C11H7N (P21): calculated and measured properties

Volume. Calculations give 10.05 Å³/atom with PET-MAD-S 1.6+D3(BJ) (machine-learned potential), 9.75 Å³/atom with r2SCAN+rVV10, 9.818 Å³/atom with r2SCAN+D3(BJ), 9.954 Å³/atom with r2SCAN+D3(BJ)-ATM, 9.845 Å³/atom with rVV10 and 10.27 Å³/atom with HSE06+D3. In the lab it is 10.20 Å³/atom (100 K, diffraction).